According to HSE06 hybrid DFT, a freestanding sheet of rhombohedral CdCl2 (R-3m, rhombohedral) (4 monolayers) has a calculated band gap of 4.82 eV. When bulk CdCl2 (R-3m) is measured, the band gap is 6.4 eV (single crystal, near-normal-incidence reflectance).
At the PBE0@PBE level, a freestanding sheet of orthorhombic ordered SnS0.5Se0.5 (Pmc21, orthorhombic) (2 monolayers) shows a calculated band gap of 2.03 eV.
At the DFT (PBE) level, the (010) face of monoclinic SbPO4 (P21/m, monoclinic) (18.2 Å thick layer) shows a calculated band gap of 3.64 eV.
According to PW91, tetragonal NbBi (I41md, tetragonal) has a calculated band gap of 0.00 eV.
According to rVV10, monoclinic Sn2Ge6TeSSe6 (Cm, monoclinic) has a calculated band gap of 0.72 eV.
At the DFT-LDA level, orthorhombic Rb2PdBiAs (Amm2, orthorhombic) shows a calculated band gap of 0.25 eV.
According to GLLB-SC, the (010) face of orthorhombic InGa2P3 (Imm2, orthorhombic) (17.7 Å thick layer) has a calculated band gap of 1.75 eV.
According to HSEsol, a freestanding sheet of BiSb3SeS3Te2 has a calculated band gap of 1.46 eV.
At the HSE06@PBE level, the (010) face of orthorhombic BaAg2SnSe4 (I222, orthorhombic) (11.6 Å thick layer) shows a calculated band gap of 1.90 eV. In the lab, bulk BaAg2SnSe4 (orthorhombic, I222) shows a band gap of 1.42 eV.
According to GLLB-SC, rhombohedral ordered Mg0.5Zn0.5S (R3m, rhombohedral) has a calculated band gap of 4.21 eV.
At the HSE06@PBE level, a freestanding sheet of monoclinic Bi2Sb2SeTe5 (Cm, monoclinic) (2 monolayers) shows a calculated band gap of 0.61 eV.
According to WC, a (100)-oriented slab of ordered Hg0.5Zn0.5F2 (approximately 10 Å in thickness, {110}-oriented in the parent tetragonal frame, bromine in place of the outermost fluorine) has a calculated band gap of 0.00 eV.